Simulation summary

| Compound | Method | a-axis lattice constant [Å] | experiment |
|---|---|---|---|
| L21 Pd2ZrSn | BLYP | 6.752 | a = 6.561 Å (cubic MnCu2Al-type full Heusler, 300 K, powder XRD) |